Calculated properties

* rhombohedral BaSrSeTe [R3m, rhombohedral]: DFT (PBEsol) cell volume per atom 35.6 Å^3/atom
* rhombohedral Zr₂PdN [R3m, rhombohedral], on the lattice of Ti2PdN: BLYP density of states within about 0.2 eV of the Fermi energy 0.512 states/eV per atom, mean carrier speed at the Fermi energy 3.619 10⁵ m/s
* rhombohedral SrGaB₂O₆ [R3̄, rhombohedral], +1% biaxial strain in the (0001) plane: DFT (r2SCAN) (remark: without LO-TO splitting) highest Γ-point phonon frequency 1224 cm-1
* β-dimagnesium silicide, +1% uniaxial strain along [111]: hybrid DFT (HSE06) calculated minimum vertical band gap 2.473 eV, energy difference ΔE with respect to the unstrained lattice 0.743 meV/atom, applied uniaxial stress (σ > 0 for tension) 1.123 GPa; vs experimental value: unstrained Mg2Si (fluorite, Fm-3m): smallest direct gap 2.1 eV (Γ15 to Γ1 transition, from optical spectra)
* Ga3AlAs2Sb2 [Pmm2]: PET-OMat-S (machine-learned potential) cell volume per atom 26.8 Å^3/atom
* monoclinic ZrSn₂Se₆ [C2/m, monoclinic]: optB86b-vdW (remark: doubtful: it includes the strain energy of another functional's geometry) formation enthalpy -0.65 eV/atom
* 2H-tungsten(IV) sulfide [P6₃/mmc, hexagonal]: r2SCAN+D3(BJ) lattice thermal conductivity at 300 K, averaged over x, y and z 134.1 W/m·K, in-plane (⊥ c) lattice thermal conductivity at 300 K 199.4 W/m·K, κ_l,avg (300 K, no isotope scattering) 185.9 W/m·K; vs experimental value: thermal conductivity 53 W/(m K) (bilayer), thermal conductivity 124 W/(m K) (in the basal plane, 295 K)
* TiCu2Sb [P4/mmm]: hybrid DFT (HSE06) density of states within about 0.2 eV of the Fermi energy 0.331 states/eV per atom, mean carrier speed at the Fermi energy 6.159 10⁵ m/s, G_VRH 61.73 GPa, E_VRH 158.5 GPa, elastic stiffness constant C11 208.8 GPa, elastic stiffness constant C12 109.4 GPa
* tetragonal ZnMnP [P4/nmm, tetragonal]: DFT (PBEsol) (remark: doubtful: it relaxed to a cell whose proportions differ from the given one's by over 8%; without LO-TO splitting) highest Γ-point phonon frequency 407 cm-1
* rhombohedral Sr₃Bi₂O₈ [R3̄m, rhombohedral]: DFT-LDA formation enthalpy -2.04 eV/atom
* SnGe2Si2 [Cm]: DFT-LDA formation enthalpy 0.07 eV/atom
* orthorhombic Lu₂ScInGaN₅ [Imm2, orthorhombic]: hybrid DFT (HSE06) highest Gamma-point phonon wavenumber of the calculated cell 654.7 cm-1
* L12 Pd₃Ag, -1.5% biaxial strain in the (001) plane: DFT-LDA (remark: doubtful) mean carrier speed at the Fermi energy 3.031 10⁵ m/s
* tetragonal ScCuSe₂ [P4̄2₁m, tetragonal]: RS-DDH calculated E_gap 1.44 eV
* Ca2PtO4 [Cmmm]: DFT-LDA (remark: doubtful: it includes the strain energy of another functional's geometry) formation enthalpy -2.35 eV/atom
* monoclinic SrAuO₂ [C2/m, monoclinic]: hybrid DFT (HSE06) calculated minimum vertical band gap 3.144 eV